Computed values

Formula & Symmetry & System & observed & Method & Volume [Å³/atom] \\
\hline
Ba$_{2}$AsF$_{7}$ & #14 & - & - & r²SCAN+rVV10 & 16.5 \\
Cs$_{2}$HgCd$_{4}$SnSe$_{8}$ & #15 & - & - & r²SCAN+rVV10 & 32.1 \\
LiCaPdAgSb2 & R3m & - & - & DFT-PBEsol & 22.4 \\
MgCoGa$_{2}$ & #139 & - & - & DFT-r2SCAN & 14.3 \\
PbBiAsS & #160 & - & - & rev-vdW-DF2 & 27.6 \\
Te2S & C2 & - & - & DFT-r2SCAN & 32.1 \\
Li$_{2}$Mg$_{2}$SiTe & #166 & - & - & DFT-r2SCAN & 22.0 \\
Zr5TiN6 & C2/m & no spin & - & DFT-r2SCAN & 11.7 \\
Mo$_{2}$TcGe & #131 & - & - & DFT-PBEsol & 14.5 \\
FeV$_{2}$O$_{6}$ & #15 & - & - & r²SCAN+U & 16.4 \\
Ga$_{2}$SnGeO$_{7}$ & #2 & - & - & DFT-HSE06 & 10.3 \\
Pd$_{2}$Be$_{3}$B & #166 & - & - & DFT (LDA) & 9.2 \\
Y$_{5}$Bi$_{3}$O$_{12}$ & #199 & - & - & DFT-r2SCAN & 15.7 \\
MgGa$_{2}$Te$_{2}$Se$_{2}$ & #166 & - & - & r²SCAN+rVV10 & 27.6 \\
BaPtSb & P-6m2 & - & - & r²SCAN+rVV10 & 29.4 \\
AgZn$_{2}$Al & #25 & - & - & DFT-r2SCAN & 15.3 \\
ordered AlAs$_{0.5}$P$_{0.5}$ & #122 & - & - & HSE06+D3 & 20.9 \\
Ba5CaGa2N6 & P1 & - & - & DFT-r2SCAN & 22.1 \\
monoclinic RuTa$_2$CsTe$_3$ & P2$_1$/m, No. 11 & - & - & vdW-DF3-opt2 & 29.3 \\
RaSiO$_{3}$ & #2 & - & - & DFT-r2SCAN & 17.0 \\
RhVO4 & P43 & - & - & DFT-HSE06 & 10.4 \\
K$_{4}$TeAt$_{2}$ & #139 & - & - & DFT-r2SCAN & 45.4 \\
Gd$_{2}$Po$_{4}$O$_{11}$ & #15 & - & - & DFT-r2SCAN & 14.4 \\
Zr$_{4}$Mo$_{3}$Re$_{3}$Tc$_{2}$ & #187 & - & - & DFT-PBEsol & 17.3 \\
La$_{3}$ScAl$_{2}$O$_{9}$ & #165 & - & - & DFT-r2SCAN & 11.7 \\
Zn$_{4}$Sn$_{3}$O$_{10}$ & #2 & - & - & DFT-r2SCAN & 11.4 \\
half-Heusler ScRhTe & - & - & - & r²SCAN+rVV10 & 20.4 \\
Sr$_{2}$Ti$_{5}$O$_{12}$ & #38 & - & - & DFT-r2SCAN & 11.7 \\
Mg$_{2}$RuH$_{4}$ & #63 & - & volume 10.00 Å³/atom (diffraction) & DFT-r2SCAN & 9.9 \\
stannite Cu$_{2}$ZnSiTe$_{4}$ & - & - & - & DFT-r2SCAN & 26.6 \\
orthorhombic AgCa$_2$N & Cmcm, No. 63 & - & - & DFT-PBEsol & 19.6 \\
HfTa$_{2}$Nb$_{5}$ & #123 & - & - & DFT-r2SCAN & 18.5 \\